Calculated properties

PET-OMat-S (machine-learned potential) run on CoFe3Sc6Mg2 [I4mm, #107] finished: Voigt–Reuss–Hill shear modulus = 35.67 GPa, E_Hill = 91.09 GPa, largest normal-mode wavenumber at the simulation cell's Brillouin-zone center = 298.3 cm-1, excess enthalpy over a mechanical mixture of P4/mmm MgSc3Co2 and P4/mmm MgSc3Fe2 = -7.179 meV/atom, Poisson's ratio ν_H in the Hill approximation = 0.277, polycrystalline P-wave velocity = 5.258 km/s
CAM-B3LYP run on GePb2Te3 [P-3m1, #164], under 2 GPa finished: calculated E_g = 3.21 eV
HISS run on AlCoIrZr [F-43m, #216], biaxially strained by +2.4% in the (001) plane finished: lowest Γ-point phonon frequency excluding acoustic modes (imaginary reported as negative) = 150.8 cm-1
SCAN run on PbCdCu2S2Se2 [Fmm2, #42] (remark: doubtful: it includes the strain energy of another functional's geometry) finished: ΔH_f = -0.37 eV atom⁻¹
r2SCAN run on Bi2CsF7 [Cmmm, #65], +0.75% strain applied along the [001] axis (remark: without LO-TO splitting) finished: highest Γ-point phonon frequency = 453 cm-1
PBEsol run on RhV2 [Fd-3m, #227], with the lattice vectors of Fe2Rh (remark: without LO-TO splitting) finished: highest Γ-point phonon frequency = 553 cm-1
HSE06 run on Au2PdLa [R3m, #160] finished: calculated E_g = 0.00 eV
r2SCAN run on Zn3MgS2Se2 [Amm2, #38] finished: ΔH_f = -1.06 eV atom⁻¹
PBEsol run on wolframite indium tantalate [P2/c, #13], sheared by +4.5% between the [100] and [010] axes (remark: without LO-TO splitting) finished: highest Γ-point phonon frequency = 805 cm-1; vs experiment: unstrained InTaO4 (P2/c): highest zone-centre phonon 829 cm⁻¹ (powder, Raman scattering)
PET-OMAD-S (machine-learned potential) run on Sn2Si3 [Imm2, #44], under 4.5 GPa (remark: without LO-TO splitting) finished: highest Γ-point phonon frequency = 481 cm-1
PBEsol run on FeScB2O6 [R-3, #148] (remark: not the ground state) finished: reciprocal of the direction-averaged inverse hole effective mass = 1.448 m0, Voigt–Reuss–Hill shear modulus = 84.35 GPa, E_Hill = 218.5 GPa, elastic modulus C11 = 354.7 GPa, elastic modulus C12 = 140.8 GPa, elastic modulus C13 = 113.3 GPa
PET-OMat-S (machine-learned potential) run on CrGa2N3 [C2/m, #12] finished: mean atomic volume = 9.6 Å^3/atom
HSE06 run on CuLuO2 [P6_3/mmc, #194] finished: calculated minimum direct energy gap = 4.138 eV
SCAN run on SrPtAs [P-6m2] finished: ΔH_f = -1.23 eV atom⁻¹
PBEsol run on Zn5Ca3S7Se [P3m1, #156] finished: calculated E_g = 1.38 eV
r2SCAN run on RuCu3 [I4/mmm] finished: ΔH_f = 0.30 eV atom⁻¹